Calculated properties

Within TM, Ti2MoNi in P4/mmm (remark: doubtful) is found to have a mean magnitude of the group velocity on the Fermi surface of 2.767 10⁵ m/s.
Ba4O3F2 in C2/m was studied in DFT-PBEsol, where its formation energy per atom equals -3.0 eV atom⁻¹.
Within DFT-PBEsol, TiPd2O6 in P-31m (lattice fixed to that of ZrPd2O6) is found to have a theoretical band gap of 0.7 eV.
Within BEEF-vdW, Cu2ZnGeTe2Se2 in P1 is found to have a formation energy per atom of -0.3 eV atom⁻¹.
Mg2CdHgSe4 in I-4 was studied in HISS+SOC, where its cell volume per atom equals 27 Å³ per atom.
Sn2MoSiO6 in R3 was studied in r2SCAN+rVV10, where its density of electronic states g(E) within roughly 0.4 eV on either side of the Fermi level equals 0.283 states/eV per atom, its spin polarization P close to the Fermi level equals 99.99 % and its largest atomic spin magnetic moment equals 1.266 Bohr magnetons.
ZnCdTi4O10 in Amm2 was studied in SevenNet-0 (machine-learned potential), where its formation energy per atom equals -2.6 eV atom⁻¹.
Ba2CaTaS6 in C2/m was studied in MACE-MPA-0 (machine-learned potential), where its cell volume per atom equals 27 Å³ per atom.
SrY2Se4 in Fd-3m was studied in DFT (r2SCAN) (remark: without LO-TO splitting), where its maximum zone-center phonon frequency (no LO-TO splitting) equals 214 cm-1.
Ti3W3Ge2Si in P-62m was studied in DFT-PBEsol (remark: without LO-TO splitting), where its maximum zone-center phonon frequency (no LO-TO splitting) equals 479 cm-1.
Within SevenNet-l3i5 (machine-learned potential), ScZrTaO6 in P42nm is found to have a formation energy per atom of -3.2 eV atom⁻¹.
hcp Au was studied in mBEEF, where its cell volume per atom equals 17 Å³ per atom. Experimentally, it has a volume of 17.77 Å³/atom (diffraction).
Co2Ni3Ag in P4/mmm was studied in DFT (LDA), where its net magnetic moment μ equals 0.9 μ_B/atom.
Within DFT-PBEsol, wurtzite-derived BeSiN2 is found to have a static dielectric constant ε0 of 9.
Ti2PtNiSi2 in Pmn21 was studied in MACE-MPA-0 (machine-learned potential), where its bulk elastic modulus equals 175 GPa.
CuAgB2S4 in I-4 (under biaxial strain of +2.4% in the (100) plane) was studied in r2SCANh, where its theoretical minimum direct band gap equals 3.021 eV, its strain-induced change in total energy equals 8.044 meV atom⁻¹ and its average in-plane stress (tensile positive) equals 3.494 GPa.
Within DFT (LDA), Ni2AgSn in P63/mmc is found to have a cell volume per atom of 14 Å³ per atom.
Within LAK, ordered Cs2S0.5Se0.5 in P4/mmm is found to have a formation energy per atom of -1.3 eV atom⁻¹.
infinite-layer SrCuO2 (under biaxial strain of +1.6% in the (001) plane) was studied in DFT (LDA) (remark: without LO-TO splitting), where its maximum zone-center phonon frequency (no LO-TO splitting) equals 485 cm-1. In experiments on unstrained SrCuO2 (Cmcm), the highest zone-centre phonon is 580 cm⁻¹ (single crystal, polarized far-infrared reflectivity fit).
Within vdW-DF3-opt1, Mg2CdZnTe2Se2 in Pmm2 is found to have a theoretical band gap of 1.2 eV.
Within DFT-PBEsol, Cd5ZnS4Se2 in Pmm2 is found to have an orientationally averaged effective hole mass (harmonic average) of 0.239 m₀, a Hill-averaged shear modulus GH of 18.61 GPa, a VRH-averaged elastic modulus E of 50.61 GPa, a ν (Hill average) of 0.360 and an aggregate compressional wave velocity VP of 4.080 km s⁻¹.
Within DFT-PBEsol, BaAgSi6 in P4/mmm (lattice fixed to that of BaAgGa6) is found to have a mean nearest-neighbor separation of 2.634 angstrom and an avg. NN distance at the Si site (5 neighbors) of 2.580 angstrom.
CaIn2PbBr6 in R3 (-3% strain applied along the [0001] axis) was studied in DFT (r2SCAN), where its static dielectric constant ε0 equals 19.
ordered Mg0.5Zn0.5O in R3m was studied in r2SCAN0, where its theoretical minimum direct band gap equals 4.453 eV. Measurements on Mg0.5Zn0.5O (alloy, P63mc) find a band gap of 4.5 eV (film).